First-principles data

compound & symmetry & system & method & calculated band gap [eV] & observed \\
\hline
MgAgSb & F-43m & (110) surface, 11.4 Å film & DFT-r2SCAN & 0.00 & bulk MgAgSb (I-4c2): band gap = 0.16 eV (estimate from experiment) \\
hcp nickel (0001) & - & 10.2 Å thick film & DFT-PBE & 0.00 & bulk Ni (phase not stated): band gap = 0 eV (a metal, no gap) \\